CdCsDySe₃ (space group No. 63) by r²SCAN+D4 -> atomic volume 31 Å^3/atom; vs measured: volume = 31.00 Å³/atom (153 K, diffraction)
orthorhombic lanthanum scandate (space group No. 62), on the r2SCAN structure by TASK -> theoretical smallest valence-to-conduction band separation at the same k-point 5.15 eV; vs measured: band gap = 6.0 eV (onset of optical conductivity)
CuSO4·5H2O (space group P-1) by DFT (LDA) -> formation energy from the elements -1.3 eV per atom; vs measured: formation enthalpy = -2279.7 kJ/mol for CuSO4(H2O)5
tetragonal PTO (space group No. 99) by DFT-HSE06 -> lattice parameter a 3.809 Å, length of lattice vector c 4.663 Å; vs measured: a = 3.902, c = 4.143 Å (tetragonal perovskite)
beryllium (space group No. 194) by SCAN -> elastic stiffness constant C33 384 GPa, elastic stiffness constant C44 177 GPa, elastic stiffness constant C66 148 GPa; vs measured: C33 = 336.4 GPa (hcp, single crystal, 298 K), C44 = 163 GPa (hcp, 298 K), C66 = 136 GPa (single crystal)
ferberite (iron tungstate) by rVV10 -> lattice parameter a 4.707 Å, b-axis lattice constant 5.749 Å, length of lattice vector c 5.008 Å, beta 89.26 deg; vs measured: a = 4.742, b = 5.722, c = 4.971 Å (synchrotron powder XRD, on the paper's own axes)
layered LCO by RPBE (remark: without LO-TO splitting) -> ω_max(Γ) 556 1/cm; vs measured: highest zone-centre phonon = 595 cm⁻¹ (rhombohedral layered, Raman spectroscopy)
γ-indium monoselenide by AM05 (remark: it relaxed far from the starting structure) -> theoretical smallest valence-to-conduction band separation at the same k-point 1.62 eV; vs measured: smallest direct gap = 1.35 eV (rhombohedral)
CdI2-type zirconium diselenide by r²SCAN0 -> frequency of the highest optical mode at Γ with LO–TO splitting 275 1/cm
barium titanium germanate (space group No. 35) by RPBE (remark: of the electrons alone, at long wavelengths) -> refractive index 1.84, double refraction 0.0492
CaFe₄Sb₁₂ (space group No. 204) by optB86b-vdW -> longitudinal acoustic velocity (vL) 4.54 km/s, transverse sound speed cT 2.59 km/s, T_Debye 300 K
As₂In₂Sr (space group No. 194) by PBE0 -> lattice parameter a 4.244 Å, length of lattice vector c 18.214 Å; vs measured: a = 4.222, c = 18.11 Å (hexagonal EuIn2P2 type, single crystal, 200 K, single-crystal X-ray diffraction)
tetragonal potassium azide (space group No. 140) by r²SCANh -> ion-clamped dielectric constant 2.44; vs measured: electronic permittivity = 2.3
GdFeO3 (space group Pnma) by BLYP (remark: the highest polar mode's) -> zone-center transverse-optic mode frequency ωTO 485 1/cm
Ba2BiInS5 (space group Cmc21) by B3LYP -> lattice parameter a 4.231 Å, b-axis lattice constant 18.895 Å, length of lattice vector c 13.186 Å; vs measured: a = 4.253, b = 18.252, c = 12.685 Å (293 K, diffraction, on the paper's own axes)
K₂Mn(SO₄)₂·2H₂O (space group No. 2) by DFT-PBE -> lattice parameter a 6.661 Å, b-axis lattice constant 7.570 Å, length of lattice vector c 10.847 Å, unit cell angle ∠(b, c) 72.61 deg, beta 73.76 deg, γ 69.03 deg
orthorhombic palladium disulfide by optB86b-vdW -> formation energy from the elements -0.3 eV per atom; vs measured: formation enthalpy = -19.4 kcal/mol (298 K)
cubic lead(II) fluoride by revPBE -> theoretical smallest valence-to-conduction band separation at the same k-point 4.65 eV; vs measured: band gap = 5.84 eV (298 K, reflectance)
calcium tungstate (space group No. 88) by revPBE+D3 -> bulk modulus B 75 GPa; vs measured: bulk modulus = 78 GPa
CsTmCdTe3 (space group Cmcm) by PBE0 -> atomic volume 38 Å^3/atom; vs measured: volume = 36.54 Å³/atom (293 K, diffraction)
sodium iodide (space group No. 225) by PBE0 -> rigidity modulus μ of the isotropic aggregate 9.01 GPa, Young's modulus of a randomly oriented polycrystal 22.7 GPa, isotropic Poisson's ratio 0.261, elastic stiffness constant C11 31.6 GPa, elastic stiffness constant C12 8.0 GPa, elastic stiffness constant C13 8.0 GPa; vs measured: shear modulus = 8.56 GPa (rock salt, single crystal, 298 K, Hill average of single-crystal constants, ultrasonic pulse), Young's modulus = 21.85 GPa (NaCl structure, polycrystal, 298 K, Voigt-Reuss-Hill average of single-crystal constants, from single-crystal elastic constants), Poisson's ratio = 0.27 (polycrystal, 298 K), C11 = 29.3 GPa (single crystal), C12 = 9.12 GPa (300 K)
orthorhombic GeS (space group Pnma) by DFT-PBE -> lattice parameter a 10.783 Å, b-axis lattice constant 3.665 Å, length of lattice vector c 4.460 Å; vs measured: a = 10.47, b = 3.641, c = 4.297 Å (diffraction, on the paper's own axes)
rock salt potassium fluoride, on the r2SCAN structure by r²SCANh -> theoretical E_gap 7.9 eV; vs measured: band gap = 11.0 eV (rock-salt, approximate)
defect chalcopyrite HgGa2S4 (space group I-4), on the r2SCAN structure by r²SCAN0 -> theoretical E_gap 3.6 eV; vs measured: band gap = 2.79 eV (300 K, data interpreted as indirect gap, unpolarized, optical measurements)